[PBEsol] hafnium(IV) carbide (Fm3̄m, no. 225), constrained to the NbC lattice: electron-phonon coupling constant λ = 0.138, electrons' mean free path at 300 K = 35.53 nm
[PBEsol] antiperovskite La3AlN (Pm-3m): electron-phonon coupling constant λ = 0.398, electrons' mean free path at 300 K = 5.760 nm
[r2SCAN] Mo₂NbW (Fm3̄m, no. 225), constrained to the TaNbMo₂ lattice (remark: doubtful): electron-phonon coupling constant λ = 0.281
[r2SCAN] rock-salt TiC (Fm-3m): electron-phonon coupling constant λ = 0.207, electrons' mean free path at 300 K = 23.18 nm
[PBEsol] tantalum monoboride (Cmcm, no. 63): electron-phonon coupling constant λ = 0.238, electrons' mean free path at 300 K = 18.03 nm
[r2SCAN] yttrium monoarsenide (Fm3̄m, no. 225), constrained to the ScAs lattice: electron-phonon coupling constant λ = 0.091, electrons' mean free path at 300 K = 40.93 nm
[r2SCAN] D022 tantalum trialuminide (I4/mmm, no. 139), -3.6% isotropic strain within the (110) plane (remark: doubtful): electron-phonon coupling constant λ = 0.092, electrons' mean free path at 300 K = 44.88 nm
[PBEsol] YB6 (Pm-3m), at 10 GPa: electron-phonon coupling constant λ = 0.810, electrons' mean free path at 300 K = 4.972 nm [expt.: YB6 (Pm-3m): electron–phonon coupling constant = 1.01 (by the Allen–Dynes form of McMillan's formula, from the heat capacity's jump, on a single crystal)]